Rb3YTeO6 (R-3c) by DFT (PBEsol) -> average volume per atom 18.1 Å3/atom
hcp Cd (P63/mmc) by r2SCAN+rVV10 -> density 8.81 g/cm^3, cohesive energy 1.33 eV atom⁻¹, DOS(EF) 0.214 per eV per atom; vs observed: density 8.64 g/cm³ (distorted hcp), cohesive energy 1.16 eV per atom (sublimation energy)
SrLaNiSn (Pnma) by r2SCAN meta-GGA -> density 5.93 g/cm^3, energy relative to the most stable decomposition products 183 meV per atom, cohesive energy 3.87 eV atom⁻¹, DOS(EF) 0.74 per eV per atom
LaRuPtSi2 (P4/nmm) by r2SCAN meta-GGA -> calculated band-gap energy 0.00 eV
VMnB8 (P21212) by r2SCAN meta-GGA (remark: the magnetic order is undecided) -> net spin moment 0.01 μB/atom
CsScS2(11-26) (R-3m) by r2SCAN+rVV10 -> specific surface energy 0.59 J m-2
BeWO4 (P63mc) by HSE06 hybrid DFT -> E_form -2.38 eV atom⁻¹
LaBiOS2 (P21/m) by r2SCAN+rVV10 -> E_form -1.98 eV atom⁻¹
CuAl2-type FeSn2(312) by r2SCAN meta-GGA -> specific surface energy 0.86 J m-2
ZnMoN2(0001) (P63mc) by r2SCAN meta-GGA -> specific surface energy 2.19 J m-2
In3Se4 (R-3m) by r2SCAN+rVV10 -> density 6.22 g/cm^3, energy relative to the most stable decomposition products 11 meV per atom, cohesive energy 3.34 eV atom⁻¹, DOS(EF) 0.14 per eV per atom
Li2ZnGeSe2S2(121) (C2) by r2SCAN+rVV10 (remark: from the mean of two faces 0.3 eV apart; a learned potential puts a cut that couldn't be used 0.06 J/m² lower) -> χ (semilocal DFT) 4.02 eV, ionisation energy I at the semilocal level 6.70 eV
ordered In0.5Ga0.5I2(001) (Pnna) by r2SCAN+rVV10 -> E_vac − E_VBM 6.14 eV
CdSe3I2(01-6) (P-1) by r2SCAN meta-GGA -> specific surface energy 0.07 J m-2
CrZr3N6 (Cmc21), neutral nitrogen vacancy, N-rich conditions by r2SCAN meta-GGA -> defect formation energy 1.52 eV
Fe5Co4Si(0001) (R-3m) by r2SCAN meta-GGA -> specific surface energy 2.79 J m-2
RbRhS2(0001) (R-3m) by r2SCAN+rVV10 -> specific surface energy 0.66 J m-2
ZnAl2SiN4 (Cmc21) by r2SCAN meta-GGA -> density 4.09 g/cm^3, cohesive energy 5.33 eV atom⁻¹
Ba6Ti3Te2O18 (R-3m) by r2SCAN meta-GGA -> energy relative to the most stable decomposition products 15 meV per atom
Sc2CuAs (Cmcm) by r2SCAN meta-GGA -> E_form -0.84 eV atom⁻¹
Y2Sc3O7 (C2/m) by r2SCAN meta-GGA -> average volume per atom 11.8 Å3/atom
HgSb2O6 (P-31m) by r2SCAN+rVV10 -> shear modulus G 37 GPa, modulus of elasticity in tension 101 GPa
TaGa2Al (I-4m2) by RPA on RPBE's orbitals, for r2SCAN's lowest face -> surface energy in the random phase approximation 1.67 J m-2
Sr9Pb3Ir8O36 (R3) by r2SCAN meta-GGA -> density 7.78 g/cm^3, cohesive energy 4.91 eV atom⁻¹
KNiCu5AlAs2 (R3m) by r2SCAN meta-GGA -> elongation of the Wulff shape 1, surface area fraction of the dominant form on the equilibrium crystal shape 40 %
YAlO3 (Pbcm) by r2SCANh -> average volume per atom 10.1 Å3/atom; vs observed: YAlO3 (P63/mmc): volume 12.34 Å³/atom (diffraction)
Al8Mo11ReN24 (C2) by r2SCAN meta-GGA -> calculated band-gap energy 0.00 eV
Ni4(Se2O7)(SeO4)3 (Amm2), (010) surface by r2SCAN+U+rVV10 -> ionisation energy I at the semilocal level 8.93 eV, χ (semilocal DFT) 5.93 eV
LiBeSb (F-43m) by r2SCAN+rVV10 -> net spin moment 0.00 μB/atom
hexagonal close-packed Ru by r2SCAN meta-GGA -> net spin moment 0.00 μB/atom
BiScO4 (P2/c) by HSE06 hybrid DFT -> calculated minimum direct energy gap 2.63 eV, calculated band gap in the presence of spin-orbit coupling 2.64 eV
LiMg4Zn2AlO8 (I4/mmm) by r2SCAN+rVV10 -> E_form -2.65 eV atom⁻¹